Simulation summary

| Formula | Symmetry | Case | experiment | Functional | Remark | Result |
|---|---|---|---|---|---|---|
| NiP2S4 | No. 12 | - | - | PBE | - | E_form -0.01 eV per atom |
| CoPtAl2 | No. 123 | under biaxial strain of +2% in the (001) plane, other dimensions fixed | - | PBE | - | magnetization M 0.19 μB per atom |
| LaCuOSe | No. 129 | under biaxial strain of +2% in the (001) plane, other dimensions fixed | - | PET-OMAD-S (machine-learned potential) | - | energy relative to the unstrained structure 8.224 meV atom⁻¹; average of the two in-plane principal stresses (tension taken as positive) 3.676 GPa |
| ScGe2SbS5 | No. 156 | - | - | rev-vdW-DF2 | - | hole effective mass (harmonic mean over directions) 1.258 m0 |
| ZnCoNiO4 | No. 74 | - | - | PBEsol | doubtful: it includes the strain energy of another functional's geometry | E_form -1.18 eV per atom |
| WMoSe2Te2 | No. 156 | - | - | PBE+D3(BJ) | - | V/N 21.8 Å³ per atom |
| zinc-blende ZnSe | No. 216 | - | volume = 22.76 Å³/atom (diffraction) | Stillinger-Weber (force field) | - | V/N 22.8 Å³ per atom |
| InGaTlSb3 | No. 44 | - | - | PBEsol | - | crystallographic density D_x 6.289 g/cm^3; avg. NN distance r_NN 2.756 Å; lattice parameter a 4.532 Å; b-axis length 4.536 Å; c 19.37 Å; ⟨d_NN⟩ (Tl site, 4-fold coordination) 2.850 Å |
| SnBi | No. 119 | under biaxial strain of +3.6% in the (100) plane, other dimensions fixed | - | PBEsol | - | avg. NN distance r_NN 3.213 Å; min. Bi–1NN distance 3.213 Å; largest Bi–ligand distance in the first coordination shell 3.353 Å |
| Ga2BAs3 | No. 44 | (010) biaxial strain, ε = -2% | - | LDA | - | V/N 18.3 Å³ per atom |
| Ti2Mo2CN | No. 119 | under biaxial strain of +2.4% in the (100) plane, other dimensions fixed | - | PBE | - | density of states N(E) averaged over approximately E_F ± 0.2 eV 0.820 states/eV per atom; energy relative to the unstrained structure 19.09 meV atom⁻¹; average of the two in-plane principal stresses (tension taken as positive) 9.489 GPa |
| TaNbN2 | No. 123 | - | - | PBEsol | - | E_form -1.15 eV per atom |
| Li2TaNbO6 | No. 5 | - | - | PBEsol | - | V/N 11.9 Å³ per atom |
| Cd5ZnSSe5 | No. 8 | +1.2% [010] uniaxial strain | - | PBE | - | average electron effective mass 0.06 m0 |
| Cd3HgZn2Te6 | No. 8 | - | - | r2SCAN | - | crystallographic density D_x 6.017 g/cm^3; avg. NN distance r_NN 2.731 Å; lattice parameter a 16.83 Å; b-axis length 4.517 Å; c 10.83 Å; β (conventional cell) 106.0 ° |
| LiInO2 | No. 141 | (001) biaxial strain, ε = +3% | LiInO2 (I41/amd): optical gap = 4.0 eV (from a Tauc plot, at an unstated temperature, by diffuse reflectance, on a powder) | r2SCAN+rVV10 | - | calculated bandgap 2.55 eV |
| thortveitite-type Mg2As2O7 | C2/m | +3% biaxial strain in the (010) plane | - | r2SCAN | - | energy relative to the unstrained structure 12.53 meV atom⁻¹; average of the two in-plane principal stresses (tension taken as positive) 5.593 GPa |
| NiAuSn8 | No. 21 | (001) biaxial strain, ε = +2% | - | MACE-MPA-0 (machine-learned potential) | - | V/N 25.3 Å³ per atom |
| SnCl4 | P-43m | - | - | rev-vdW-DF2 | - | bulk modulus B_0 6 GPa |
| cubic perovskite BaGeO3 | Pm-3m | - | - | MACE-MPA-0 (machine-learned potential) | - | E_form -2.20 eV per atom |
| CoF2 | P42/mnm | on the lattice of MnF2 | - | PBE+U | - | magnetization M 0.00 μB per atom |
| WMoS2Se2 | No. 187 | (0001) biaxial strain, ε = +0.5% | - | PBE+D3(BJ) | - | ε_zz (z normal to the (0001) plane) -0.178 % |
| TiRh3 | No. 221 | - | - | PBE | - | bulk modulus B_0 232 GPa |
| HfZr4WN6 | No. 6 | - | - | PBEsol | - | E_form -1.66 eV per atom |